First-principles data

## BGe3Nb5 (#193)
Meep, on r2SCAN results
365 nm extinction ratio as a wire-grid polarizer: 31.9 dB
transmittance of the wire-grid polariser at a wavelength of 365 nm: 65 %

## BaIn5Pt2 (#71)
r²SCAN results
average volume per atom: 24.5 Å^3/atom

## Dy2O7Pt2 pyrochlore
HSE06 results
remark: 4f levels left out
calculated lowest direct bandgap: 3.66 eV
calculated band-gap energy (incl. SOC): 3.07 eV

## zirconium(IV) oxide (ZrO2) (#12), (001) surface
r²SCAN results
ionisation energy: 6.77 eV

## Ir3Ni2Sr (#191)
PBEsol results
compression modulus: 201 GPa

## AlCOY (#166)
an independent-particle absorption spectrum (r2SCAN, shifted to HSE06's gap) results
calculated offset of the absorption edge above E_g: 0.82 eV
optical anisotropy Δn (589 nm): 0.174
RI at 589 nm: 2.89

## BaBi2Ga (#15)
r²SCAN results
compression modulus: 30 GPa

## Ca3GaN3(0001) slab (#176)
r²SCAN results
surface energy per unit area: 0.67 J/m²

## Cd2MgSe4Zn (#82)
Boltzmann equation in r2SCAN+rVV10 results
wave-like tunneling fraction of the lattice thermal conductivity at 300 K from the Boltzmann transport equation with r2SCAN: 1.79 %
κ_L,max/κ_L,min at 300 K (r2SCAN, BTE): 1.09
κ_lat along the lowest-conductivity axis (T = 300 K, BTE, r²SCAN): 4.80 W/(m·K)
average phonon broadening relative to mode frequency at 300 K from the BTE with the r2SCAN functional: 1.48 %
r2SCAN BTE lattice thermal conductivity at 300 K, averaged over x, y and z: 5.07 W/(m·K)

## nickel(II) niobate (NiNb2O6) (#136)
HSE06 results
HSE06 maximum zone-center phonon frequency without the non-analytical term correction: 879 cm⁻¹
lab value: NiNb2O6 (columbite, orthorhombic, Pbcn): highest zone-centre phonon = 882 cm⁻¹ (powder, 300 K, micro-Raman)

## AlCuHg2S4 (#82), temperature: 300
HSE06 results
lattice thermal conductivity along the c axis at 300 K (BTE, HSE06): 1.29 W/(m·K)

## Cu2Se3Ti (#12)
HSE06 results
calculated band gap E_g: 0.78 eV

## columbite-type NiV2O6 (Pbcn), (011) surface
r2SCAN+U results
surface energy per unit area: 0.83 J/m²

## Na2Al2Te3S (C2)
HSE06 results
calculated lowest direct bandgap: 3.29 eV

## CNb3 (#59)
r²SCAN results
photon-energy span of the hyperbolic band: 0.00 eV
CIE 1976 a,b chroma: 3
L*: 80
a* value: -1
CIELAB b*: 2
lowest plasma energy ħω_p over all polarisations: 3.66 eV

## O7Zn3Zr2 (#36)
r²SCAN results
magnetic moment per atom: 0.00 μB/atom